[SevenNet-l3i5 (machine-learned potential)] BaTiV2O8 (I-4m2), at a pressure of 1.5 GPa: volume = 14 Å³ per atom
[GW (G0W0 from PBE)] fluorite CdF2 (Fm-3m), ε_biax = -2% in the (111) plane: computed direct band gap = 6.115 eV [expt.: unstrained CdF2 (Fm-3m): smallest direct gap = 8.4 eV]
[PBE+D4] In5P4As (Imm2), +3% uniaxial strain along [010]: strain-induced change in total energy = 5.835 meV/atom, σ (uniaxial, tension positive) = 2.299 GPa
[rVV10] VCl3 (R-3) (remark: not the ground state): length of lattice vector a = 6.014 angstrom, c = 17.16 angstrom, ρ_calc = 2.916 g/cm3, mean nearest-neighbour (NN) spacing = 2.393 angstrom, min. Cl–1NN distance = 2.393 angstrom, maximum first-shell bond length around chlorine = 2.396 angstrom [expt.: a = 6.01, c = 17.34 Å (single crystal), density = 2.82 g/cm³ (293 K, pyknometry)]
[DFT-PBE] ordered Ga0.5Al0.5N (P3m1), P3m1 atomic arrangement with 17% mixed pairs: volume = 11 Å³ per atom
[SevenNet-0+D3(BJ) (machine-learned potential)] Sr2ZrPbO6 (Amm2): volume = 15 Å³ per atom
[DFT-PBEsol] ordered Al0.25Ga0.75P (P-43m), ε_biax = +1.2% in the (001) plane: ρ_calc = 3.656 g/cm3, mean nearest-neighbour (NN) spacing = 2.367 angstrom, min. P–1NN distance = 2.366 angstrom, maximum first-shell bond length around phosphorus = 2.371 angstrom, strain component in the direction normal to (001) = -1.124 %
[MACE-MPA-0 (machine-learned potential)] ordered Ge0.5Si2.5N4 (Pm), ε_biax = -0.75% in the (100) plane: volume = 11 Å³ per atom